{"compound": "BeF2 (beryllium fluoride)", "space_group": "I-4, no. 82", "method": "HSE06", "theoretical direct gap Eg^dir [eV]": 10.39}
{"compound": "hawleyite (cadmium sulphide)", "measured": "band gap = 2.42 eV (sphalerite, 298 K)", "method": "HSE06", "theoretical direct gap Eg^dir [eV]": 2.11}
{"compound": "LiCuRuF6", "space_group": "C2, no. 5", "method": "HSE06", "theoretical direct gap Eg^dir [eV]": 2.17}
{"compound": "RaBaTe2", "space_group": "P4/mmm, no. 123", "method": "HSEsol", "theoretical direct gap Eg^dir [eV]": 1.65, "crystallographic density Dx [g/cc]": 6.83}
{"compound": "CdFeO3", "space_group": "R-3, no. 148", "method": "HSE06", "theoretical direct gap Eg^dir [eV]": 1.82, "crystallographic density Dx [g/cc]": 6.83}
{"compound": "Cd3FeSe4", "space_group": "P-4m2, no. 115", "method": "HSE06", "theoretical direct gap Eg^dir [eV]": 1.77}
{"compound": "CsSnBrCl2", "space_group": "P4/mbm", "measured": "CsSnBrCl2 (alloy, Pm-3m): band gap = 2.42 eV (diffuse reflectance)", "method": "HSEsol", "theoretical direct gap Eg^dir [eV]": 1.03, "theoretical Eg (with SOC) [eV]": 0.89, "crystallographic density Dx [g/cc]": 3.89, "energy relative to competing phases [meV/atom]": 8}
{"compound": "C2H6O2Se", "space_group": "P-1, no. 2", "method": "r2SCAN+D4", "theoretical direct gap Eg^dir [eV]": 4.60}
{"compound": "KLi6AsS2", "space_group": "R-3m", "method": "HSE06", "theoretical direct gap Eg^dir [eV]": 2.67}
{"compound": "scheelite lithium holmium tetrafluoride", "method": "r²SCAN", "remark": "4f levels left out", "theoretical direct gap Eg^dir [eV]": 8.90}
{"compound": "BaNi2F6", "space_group": "Fm-3m, no. 225", "method": "r²SCAN", "theoretical direct gap Eg^dir [eV]": 3.28}
{"compound": "K2NaAlH5", "space_group": "Pmm2", "method": "HSE06", "theoretical direct gap Eg^dir [eV]": 0.82}
{"compound": "CsFePdF6", "space_group": "F-43m, no. 216", "method": "r2SCAN+U", "theoretical direct gap Eg^dir [eV]": 2.21}
{"compound": "BeClF", "space_group": "Cmc2_1, no. 36", "method": "HSE06", "theoretical direct gap Eg^dir [eV]": 8.54}
{"compound": "Ba2Ga6Se11", "space_group": "P1, no. 1", "method": "r2SCAN+rVV10", "theoretical direct gap Eg^dir [eV]": 2.20}
{"compound": "CsMgH3", "space_group": "R-3m, no. 166", "method": "HSE06", "theoretical direct gap Eg^dir [eV]": 3.66}
{"compound": "Na2CdO2", "space_group": "P4_2/nmc, no. 137", "method": "HSE06", "theoretical direct gap Eg^dir [eV]": 2.04}
{"compound": "Na3TaS4", "space_group": "P-43m", "method": "HSE06", "theoretical direct gap Eg^dir [eV]": 4.41, "crystallographic density Dx [g/cc]": 1.90}
{"compound": "ordered InTe0.5S0.5", "space_group": "Pmmn, no. 59", "method": "HSE06", "theoretical direct gap Eg^dir [eV]": 1.40}
{"compound": "Pr2Fe2O3Se2", "space_group": "I4/mmm", "method": "r²SCAN", "remark": "4f levels left out", "theoretical direct gap Eg^dir [eV]": 0.68}
{"compound": "CsK2BP2", "space_group": "I4/mmm, no. 139", "method": "r2SCAN+rVV10", "theoretical direct gap Eg^dir [eV]": 2.24}
{"compound": "K2SeBr2Cl4", "space_group": "I4/m", "method": "HSEsol", "theoretical direct gap Eg^dir [eV]": 3.30, "crystallographic density Dx [g/cc]": 3.01, "energy relative to competing phases [meV/atom]": 2}
{"compound": "Fe2Ga2S5", "space_group": "R-3m", "method": "HSE06", "theoretical direct gap Eg^dir [eV]": 1.98}
{"compound": "BiZnO2I", "space_group": "P4mm", "method": "HSE06", "theoretical direct gap Eg^dir [eV]": 3.31}
{"compound": "Y2Te3 (yttrium sesquitelluride)", "space_group": "R-3m, no. 166", "method": "HSE06", "theoretical direct gap Eg^dir [eV]": 2.28}
{"compound": "YBiO2I2", "space_group": "P4mm", "method": "HSE06", "theoretical direct gap Eg^dir [eV]": 3.12}
{"compound": "Si2O(BO3)2", "space_group": "C2, no. 5", "method": "HSE06", "theoretical direct gap Eg^dir [eV]": 7.90}
{"compound": "LiScSe2", "space_group": "P4_2/mmc, no. 131", "method": "HSE06", "theoretical direct gap Eg^dir [eV]": 1.64}
{"compound": "Ba3HgTa2O9", "space_group": "P-3c1, no. 165", "method": "r2SCANh", "theoretical direct gap Eg^dir [eV]": 4.65, "theoretical Eg (with SOC) [eV]": 4.42, "crystallographic density Dx [g/cc]": 8.40, "energy relative to competing phases [meV/atom]": 17}
{"compound": "Cs2Tl3Mg2F9", "space_group": "I4/mmm, no. 139", "method": "HSE06", "theoretical direct gap Eg^dir [eV]": 4.94}
{"compound": "BaTa2O6 (barium metatantalate)", "space_group": "C2/m, no. 12", "measured": "BaTa2O6 (tetragonal, P4/mbm): band gap = 3.8 eV", "method": "PBE", "theoretical direct gap Eg^dir [eV]": 4.12}
{"compound": "h-BN-type magnesia", "measured": "MgO (Fm-3m): band gap = 7.67 eV (ground-state structure, not zinc-blende; at Γ)", "method": "r2SCAN+rVV10", "theoretical direct gap Eg^dir [eV]": 4.07}